First-principles data

Within HSE06@PBE, ordered Mg$_{0.5}$Zn$_{0.5}$Se in R$\bar{3}$m, no. 166 (+3.38% shear strain between [11-20] and [0001]) is found to have a calculated E$_{g}$ (direct) of 1.448 eV.

Experiment gives RbBr (Fm-3m) at ambient pressure a band gap of 7.7 eV (single crystal). rock-salt RbBr in Fm$\bar{3}$m, no. 225 (at 1.5 GPa) was studied in HSE06@PBE, where its calculated E$_{g}$ (direct) equals 5.698 eV.

In experiments on unstrained Ga1 P1 (F-43m), the smallest direct gap is 2.78 eV (298 K, at zone centre). Ga1 P1 in F$\bar{4}$3m, no. 216 (on the lattice of GaAs) was studied in DFT-HSE06, where its calculated E$_{g}$ (direct) equals 1.801 eV.

ZrPdSn in F-43m was studied in GW (G0W0@PBE), where its calculated E$_{g}$ (direct) equals 1.587 eV.

Within PBE0@PBE, Al1 Ba1 H1 Si1 in P3m1, no. 156 is found to have a calculated E$_{g}$ (direct) of 2.295 eV.

Ga1 In2 N3 in I4/mmm, no. 139 was studied in DFT-PBE, where its calculated E$_{g}$ (direct) equals 0.934 eV.

Within PBE0@PBE, ordered In$_{0.5}$Al$_{0.5}$Sb in P3m1, no. 156 is found to have a calculated E$_{g}$ (direct) of 1.757 eV.

Within BLYP, LuCuS2 in P3m1 is found to have a calculated E$_{g}$ (direct) of 1.937 eV.

As measured, BAs (zinc blende, F-43m) at ambient pressure has a smallest direct gap of 4.12 eV (300 K, spectroscopic ellipsometry). cubic BAs in F$\bar{4}$3m, no. 216 (at 4 GPa) was studied in GW (G0W0@PBE), where its calculated E$_{g}$ (direct) equals 4.157 eV.

In experiments on CsBr (Pm-3m), the band gap is 7.3 eV (CsCl type, mostly low-temperature values). Within GW (G0W0@PBE), B2 CsBr is found to have a calculated E$_{g}$ (direct) of 6.673 eV.

As measured, unstrained AlH3 (R-3c) has an optical gap of 3.72 eV (powder, UV-vis diffuse reflectance absorption edge). AlH3 in R-3c (+2% biaxial strain in the (10-10) plane) was studied in GW (G0W0@PBE), where its calculated E$_{g}$ (direct) equals 4.382 eV.

Within HSE03, ordered Ge$_{0.5}$Si$_{0.5}$O$_{2}$ in Cmmm, no. 65 is found to have a calculated E$_{g}$ (direct) of 4.890 eV.

In experiments on BaSe (Fm-3m), the smallest direct gap is 3.66 eV (NaCl structure, 2 K, at X). Within PBE+D3(BJ), rock-salt BaSe is found to have a calculated E$_{g}$ (direct) of 2.104 eV.

Experimentally, unstrained SrS (NaCl structure, Fm-3m) has a smallest direct gap of 4.83 eV (2 K, at X). rock-salt SrS (-1.2% uniaxial strain along [111]) was studied in B3LYP, where its calculated E$_{g}$ (direct) equals 4.743 eV.

Within DFT-PBEsol, C1 Li1 N1 O1 in R3m, no. 160 is found to have a calculated E$_{g}$ (direct) of 4.846 eV.

Within DFT-HSE06, marcasite-type FeSe$_{2}$ (+1.2% biaxial strain in the (100) plane) is found to have a calculated E$_{g}$ (direct) of 2.130 eV.

Experiment gives Ga0.25Al0.75As (alloy, F-43m) a smallest direct gap of 2.42 eV (300 K, Schottky barrier photoresponse). Within PBE+D3, ordered Ga$_{0.25}$Al$_{0.75}$As in I$\bar{4}$2m, no. 121 is found to have a calculated E$_{g}$ (direct) of 1.442 eV.

Within HSE06@PBE, S4 Sr1 W1 in I4$_{1}$/a, no. 88 is found to have a calculated E$_{g}$ (direct) of 2.148 eV.

Within GW (G0W0@PBEsol), antifluorite K$_{2}$Se in Fm$\bar{3}$m, no. 225 is found to have a calculated E$_{g}$ (direct) of 3.906 eV.

Experimentally, unstrained O1 Zn1 (zinc blende, F-43m) has a band gap of 3.27 eV. O1 Zn1 in F$\bar{4}$3m, no. 216 (+4.5% biaxial strain in the (111) plane, other dimensions held) was studied in RPBE, where its calculated E$_{g}$ (direct) equals 0.482 eV.

antiperovskite Ca$_{3}$NBi was studied in DFT-PBEsol, where its calculated E$_{g}$ (direct) equals 0.308 eV.

brucite-type H$_{2}$CdO$_{2}$ (-1.6% biaxial strain in the (0001) plane) was studied in GW (G0W0@PBE), where its calculated E$_{g}$ (direct) equals 3.880 eV.

Experimentally, unstrained MgO (Fm-3m) has a band gap of 7.7 eV (approximate). Within GW (G0W0@PBE), periclase (MgO) (+3.38% shear strain between [001] and [110]) is found to have a calculated E$_{g}$ (direct) of 7.010 eV.

Within HSE06@PBE, matlockite-type CaFCl (-1.5% biaxial strain in the (001) plane) is found to have a calculated E$_{g}$ (direct) of 7.337 eV.